Computed values

CdGa₄As₄S in R3m
functional: GGA-PBEsol
computed smallest direct gap: 0.372 eV

hcp copper(0001) surface in P6₃/mmc, 12.5 Å thick film
functional: SCAN
work function: 4.95 eV
measured: Cu (Fm-3m): work function = 4.7 eV (approximate value, photoelectric)

CdZnO₂(112̄0) surface in P3m1, 5.1 Å thick film
functional: GGA-PBEsol
electron affinity: 4.69 eV

hcp Ru in P63/mmc
functional: r²SCAN
volume: 13.5 Å³ per atom
measured: volume = 13.55 Å³/atom (diffraction)